First-principles data

AlBP2 (Pmn21)
functional: revTPSS
cell volume per atom: 15.7 Å³ per atom

Hg2Zn2STe3 (Pm)
functional: optB86b-vdW
cell volume per atom: 29.7 Å³ per atom

Ca2CoO3 (Immm)
functional: BEEF-vdW
cell volume per atom: 12.7 Å³ per atom
experimental value: Ca2CoO3 (Cm): volume 19.71 Å³/atom (diffraction)

ZrFe4Au (F-43m)
functional: EAM (force field)
cell volume per atom: 13.4 Å³ per atom

wurtzite AlAs
functional: HSE03
cell volume per atom: 22.9 Å³ per atom
experimental value: AlAs (F-43m): volume 22.67 Å³/atom (diffraction)

Cd5ZnSSe5 (R3), (0001) biaxial strain, ε = -1%
functional: HSE06
cell volume per atom: 27.0 Å³ per atom

Ba4Zn (I4/m)
functional: vdW-DF3-opt1
cell volume per atom: 45.6 Å³ per atom

Ba2SrMn2O8 (R-3m)
functional: r2SCAN
cell volume per atom: 15.1 Å³ per atom